Computed values

palladium pyrophosphate (space group C2/c, #15), Cu<sub>Pd</sub> (site 2 of 2), on 1 of 8 sublattice sites by DFT (PBEsol) => M<sub>tot</sub> per cell 1 μ_B, maximum spin magnetic moment on a single atom 0.603 μ_B
Mg<sub>3</sub>VRh<sub>4</sub> (110) surface (space group P4/mmm, #123), film thickness 6.5 Å by HSE06 hybrid DFT => calculated band gap 0.00 eV
rutile tin dioxide (101) surface (space group P4<sub>2</sub>/mnm, #136), film thickness 8.0 Å by HSEsol => calculated band gap 2.21 eV [observed: SnO2 (P42/mnm): band gap 3.5 eV (n-type electrode)]
MnAuZn2 (space group I-4m2), neutral Au vacancy, 32-atom cell, from the pure elements by PET-OMat-S (machine-learned potential) => defect formation energy 1.49 eV
MnAlB (010) surface (space group C2/m, #12), film thickness 4.4 Å by r2SCAN meta-GGA => calculated band gap 0.00 eV
InSb<sub>3</sub>Se<sub>2</sub>Te<sub>4</sub> (space group Pm, #6) by PET-OMAD-S+D3(BJ) (machine-learned potential) => bulk modulus K 50 GPa
titanium disulfide (space group R3m, #160), two-dimensional crystal, 5 layers thick by HSE06+D3(BJ) => calculated band gap 0.70 eV [observed: TiS2 (P-3m1): band gap 1.0 eV (film, 1 layer, ARPES)]
CoPd<sub>2</sub>Ni<sub>5</sub> (001) surface (space group Immm, #71), film thickness 7.5 Å by DFT (PBEsol) => magnetization M 0.72 Bohr magnetons per atom
ZrTaC<sub>2</sub> (space group R-3m, #166), B<sub>i</sub><sup>0</sup>, 32-atom supercell, elemental reference states by DFT-LDA (remark: doubtful: it includes the strain energy of another functional's geometry) => defect formation energy 2.40 eV
YRh2Sn (space group P4/mmm) by HSE06 hybrid DFT => DOS near E<sub>F</sub> (about ±0.4 eV) 0.479 states/eV per atom
BiAsSe<sub>3</sub> (space group R3m, #160), two-dimensional crystal, 2 layers thick by HISS => calculated smallest direct gap 1.142 eV
Ti2Nb2CN3 (space group C2/m), (010) surface, 4.6 Å film by HSE06 hybrid DFT => calculated band gap 0.00 eV
HfRh2Ga (space group P4/mmm) by r2SCAN meta-GGA => a 4.184 Å, c 3.504 Å
NbWMo2 (space group Immm), (100) surface, 9.5 Å film by r2SCAN+rVV10 => E<sub>surf</sub> 4.00 J m-2
LuO2 (space group C2/m), (010) surface, 5.3 Å film by HSE06 hybrid DFT => mean distance to the closest neighbouring atom 1.909 Å, geometric slab thickness excluding atomic radii 3.586 Å, min. internuclear distance 1.434 Å
RbCdInCl<sub>6</sub> (11-20) surface (space group P312, #149), film thickness 6.7 Å by r2SCAN+SOC (remark: doubtful: it includes the strain energy of another functional's geometry) => E<sub>surf</sub> 0.17 J m-2
RuIr<sub>4</sub>Co<sub>3</sub> (110) surface (space group P4/mmm, #123), film thickness 9.3 Å by r2SCAN meta-GGA (remark: doubtful) => DOS near E<sub>F</sub> (about ±0.2 eV) 0.973 states/eV per atom, spin polarisation of the electronic states near the Fermi level -24.04 %, maximum spin magnetic moment on a single atom 2.208 μ_B
Mg<sub>4</sub>NiZn (space group Fmmm, #69), Au<sub>Zn</sub>, on 1 of 4 sublattice sites by HSE06 hybrid DFT => energy of substitution -1.22 eV
montroydite (mercury(II) oxide) (space group Pnma, #62) by optB88-vdW => calculated largest spacing between adjacent energy levels near the Fermi level 1.228 eV, calculated energy gap between occupied and unoccupied states 1.228 eV [observed: band gap 1.9 eV (montroydite)]
Na6CdGe2 (space group C2/m), Al substituting for Cd, 1 in 4 by r2SCAN meta-GGA => a 9.973 Å, lattice constant b 5.200 Å, c 9.127 Å, average bond length at the dopant site (2 nearest neighbors) 2.408 Å, relative change in mean atomic volume -0.814 %
ordered Cd<sub>0.8</sub>Hg<sub>0.2</sub>S (space group Imm2, #44) by HSE06 hybrid DFT => E<sub>form</sub> -0.64 eV per atom
Y<sub>2</sub>CF<sub>2</sub> (11-20) surface (space group P-3m1, #164), film thickness 7.3 Å by HSE03+SOC (remark: doubtful: it includes the strain energy of another functional's geometry) => E<sub>surf</sub> 1.46 J m-2
HfZr<sub>5</sub>In<sub>6</sub> (space group Immm, #71), Nb<sub>Zr</sub> (site 3 of 3), on 1 of 15 sublattice sites by HSE06 hybrid DFT (remark: doubtful: it includes the strain energy of another functional's geometry) => energy of substitution 0.72 eV
AuAg5 (space group P-62m), (10-10) surface, 17.1 Å film by DFT (PBEsol) => E<sub>vac</sub> − E<sub>F</sub> 4.31 eV
MgEr<sub>2</sub> (001) surface (space group I4/mmm, #139), film thickness 13.2 Å by DFT (PBEsol) => mean distance to the closest neighbouring atom 3.275 Å, geometric slab thickness excluding atomic radii 10.71 Å, min. internuclear distance 3.269 Å
LuCu2Si2 (space group I4/mmm), (100) surface, 7.7 Å film by r2SCAN+SOC => E<sub>surf</sub> 1.83 J m-2
MnP-type zirconium monotelluride (110) surface (space group Pnma, #62), film thickness 8.3 Å by DFT (PBEsol) => calculated band gap 0.00 eV
Ag<sub>4</sub>Sn<sub>2</sub>Se<sub>5</sub> (space group P-1, #2) by r2SCAN meta-GGA => DOS near E<sub>F</sub> (about ±0.4 eV) 0.464 states/eV per atom
Zr5Pb3Se (space group P63/mcm), S substituting for Se, 1 in 4 by r2SCAN meta-GGA => a 8.696 Å, c 6.108 Å, average bond length at the dopant site (8 nearest neighbors) 2.749 Å, relative change in mean atomic volume -0.585 %
SnSb2Te4 (space group R-3m), Ir substituting for Sb, 1 in 8 by r2SCAN+rVV10 => a 4.295 Å, c 41.77 Å, average bond length at the dopant site (6 nearest neighbors) 2.726 Å, relative change in mean atomic volume -2.450 %
Cd3SnS4 (space group P4/mmm), P substituting for S (next to 5 Cd and 1 Sn), 1 in 16 by HSE06 hybrid DFT (remark: doubtful) => energy of substitution 1.41 eV
InGa3Al2N6 (space group P31m), neutral N vacancy (next to 2 Al, 1 Ga and 1 In), 36-atom cell by DD-r2SCANH (remark: doubtful: the run may have ended in a false, metastable or unconverged electronic or spin state) => calculated largest spacing between adjacent energy levels near the Fermi level 2.574 eV, calculated energy gap between occupied and unoccupied states 0.000 eV, M<sub>tot</sub> per cell 0.250 μ_B, maximum spin magnetic moment on a single atom 0.023 μ_B